First-principles data

Calculations on a sheet of Fe2PCl (P4mm) (2 layers) with LDA (remark: doubtful) yield an electron work function of 5.6 eV.
With r2SCAN+rVV10, we obtain for As_Te (site 5 of 7) in WMo₃SeTe₇ (P3m1, trigonal) (1 of 28 replaced) (remark: doubtful: the moment doesn't fit the electron count, so bands are partly filled on this k-mesh) a total spin moment m_s of the cell of 0.875 μ_B and a maximum local spin moment of 0.127 μ_B.
Calculations on the (11-20) face of GaAlP₂ (P3m1, trigonal) (3.8 Å slab) with r2SCAN yield a valence band maximum below the vacuum level of 6.1 eV.
Calculations on TaNbAsP (Imm2, orthorhombic) with PBE yield an electronic density of states near the Fermi level (within about 0.2 eV) of 0.161 states/eV per atom.
Calculations on the (10-10) face of Ta₅NbN₆ (P-62m, hexagonal) (9.0 Å slab) with PBEsol yield an average nearest-neighbor distance of 2.024 angstrom, an extent of the slab's atomic coordinates along the surface normal of 8.101 angstrom and a separation of the closest pair of atoms of 1.944 angstrom.
Calculations on V_Al× in La₃Al₂GaO₉ (P-3m1, trigonal) (45-atom cell, μ_i = μ_i(pure element)) with PW91 (remark: doubtful: it includes the strain energy of another functional's geometry) yield a formation energy E_f of 11.8 eV.
As measured, Mg0.2Zn0.8O (wurtzite, P63mc) has a band gap of 3.58 eV (film, 300 K, UV-Vis transmittance and reflectance). With HSE06@PBE, we obtain for V_O× (site 4 of 5) in MgZn₄O₅ (R3m, rhombohedral) (supercell size: 30 atoms) a theoretical max. energy gap near E_F of 1.435 eV and a theoretical energy gap between occupied and unoccupied states of 1.435 eV.
With r2SCAN, we obtain for C_Ge× (next to 3 C) in Ge₃C (R3m, rhombohedral) (supercell size: 28 atoms) an electronic density of states near the Fermi level (within about 0.4 eV) of 0.175 states/eV per atom.